At the GGA-PBEsol level, V₄InC₂As (space group P6̄m2) shows an elastic constant C33 of 318.4 GPa, an elastic constant C44 of 140.9 GPa, a Poisson's ratio (Hill average) of 0.240, a longitudinal speed of sound in a polycrystal of 7.011 km/s, a transverse speed of sound in a polycrystal of 4.102 km/s and an elastic Debye temperature of 587.6 K.
According to r²SCAN, Sc3Au2Zn (space group P4/mmm) has an elastic constant C33 of 129.4 GPa, an elastic constant C44 of 59.22 GPa, a Poisson's ratio (Hill average) of 0.312, a longitudinal speed of sound in a polycrystal of 4.308 km/s, a transverse speed of sound in a polycrystal of 2.253 km/s and an elastic Debye temperature of 280.9 K.
According to GGA-PBEsol, Cu₃MoAs₂ (space group P4̄m2) has an elastic constant C33 of 278.6 GPa, an elastic constant C44 of 16.82 GPa, a Poisson's ratio (Hill average) of 0.387, a longitudinal speed of sound in a polycrystal of 4.779 km/s, a transverse speed of sound in a polycrystal of 2.051 km/s and an elastic Debye temperature of 284.1 K.
At the GGA-PBEsol level, TaCuAl (space group P6̄2m) shows an elastic constant C33 of 243.2 GPa, an elastic constant C44 of 120.7 GPa, a Poisson's ratio (Hill average) of 0.293, a longitudinal speed of sound in a polycrystal of 5.253 km/s, a transverse speed of sound in a polycrystal of 2.842 km/s and an elastic Debye temperature of 386.4 K.
According to GGA-PBEsol, Hf₆Ga₂C (space group P4/mmm) has an elastic constant C33 of 191.1 GPa, an elastic constant C44 of 74.14 GPa, a Poisson's ratio (Hill average) of 0.273, a longitudinal speed of sound in a polycrystal of 4.298 km/s, a transverse speed of sound in a polycrystal of 2.404 km/s and an elastic Debye temperature of 303.0 K.
At the GGA-PBEsol level, IrCu₃ (space group P6̄m2) shows an elastic constant C33 of 333.6 GPa, an elastic constant C44 of 56.72 GPa, a Drude plasma energy (mean over directions) of 7.131 eV, a Drude plasma energy (in the basal plane) of 7.669 eV, a Drude plasma energy (along c) of 5.912 eV and a resistivity times mean free path, ρλ (mean over directions) of 6.961 10⁻¹⁶ Ω m².
At the CAM-B3LYP level, ordered MgSn₀.₅Si₀.₅As₂ (space group I4̄) shows an elastic constant C33 of 86.29 GPa, an elastic constant C44 of 46.67 GPa, a Poisson's ratio (Hill average) of 0.267, a longitudinal speed of sound in a polycrystal of 5.152 km/s, a transverse speed of sound in a polycrystal of 2.907 km/s and an elastic Debye temperature of 327.6 K.
At the GGA-PBEsol level, YSc₂Pd₃ (space group P4/mmm) shows an elastic constant C33 of 169.3 GPa, an elastic constant C44 of 39.38 GPa, a Drude plasma energy (mean over directions) of 5.864 eV, a Drude plasma energy (in the basal plane) of 5.972 eV, a Drude plasma energy (along c) of 5.643 eV and a resistivity times mean free path, ρλ (mean over directions) of 8.941 10⁻¹⁶ Ω m².
At the LDA level, TiCoSi (space group P4/nmm) shows an elastic constant C33 of 379.1 GPa, an elastic constant C44 of 83.87 GPa, a Poisson's ratio (Hill average) of 0.281, a longitudinal speed of sound in a polycrystal of 7.454 km/s, a transverse speed of sound in a polycrystal of 4.117 km/s and an elastic Debye temperature of 586.5 K.
According to GGA-PBEsol, LaScAuSi₂ (space group I4̄m2) has an elastic constant C33 of 155.7 GPa, an elastic constant C44 of 51.48 GPa, a Drude plasma energy (mean over directions) of 2.773 eV, a Drude plasma energy (in the basal plane) of 2.354 eV, a Drude plasma energy (along c) of 3.463 eV and a resistivity times mean free path, ρλ (mean over directions) of 22.59 10⁻¹⁶ Ω m².
According to rVV10, CaSn₂Br₆ (space group R3̄m) has an elastic constant C33 of 22.34 GPa, an elastic constant C44 of 7.91 GPa and a Poisson's ratio (Hill average) of 0.305.
At the HSE level, Pt2AgZn (space group P4/mmm) shows an elastic constant C33 of 196.2 GPa, an elastic constant C44 of 75.45 GPa, a Poisson's ratio (Hill average) of 0.354, a longitudinal speed of sound in a polycrystal of 3.989 km/s, a transverse speed of sound in a polycrystal of 1.897 km/s and an elastic Debye temperature of 256.3 K.
At the GGA-PBEsol level, Ga₃BP₃Sb (space group P3m1) shows an elastic constant C33 of 198.1 GPa, an elastic constant C44 of 38.50 GPa, a Poisson's ratio (Hill average) of 0.319, a Vickers hardness (empirical estimate) of 4.962 GPa, a longitudinal speed of sound in a polycrystal of 5.189 km/s and a transverse speed of sound in a polycrystal of 2.674 km/s.
According to GGA-PBEsol, Nb₂Cr₃Co (space group R3̄m) has an elastic constant C33 of 401.4 GPa, an elastic constant C44 of 70.61 GPa, a Poisson's ratio (Hill average) of 0.362, a longitudinal speed of sound in a polycrystal of 6.402 km/s, a transverse speed of sound in a polycrystal of 2.978 km/s and an elastic Debye temperature of 423.1 K.
In experiments on Ba2OTe (P4/nmm), the Debye temperature is 158 K (calorimetric, T^3 term of heat capacity). At the r²SCAN level, Ba₂OTe (space group P4/nmm) shows an elastic constant C33 of 72.56 GPa, an elastic constant C44 of 11.05 GPa, a Poisson's ratio (Hill average) of 0.308, a longitudinal speed of sound in a polycrystal of 3.368 km/s, a transverse speed of sound in a polycrystal of 1.773 km/s and an elastic Debye temperature of 185.3 K.
According to rVV10, MoNbS₂Se₂ (space group P6̄m2) has an elastic constant C33 of 57.05 GPa, an elastic constant C44 of 9.17 GPa and a Poisson's ratio (Hill average) of 0.279.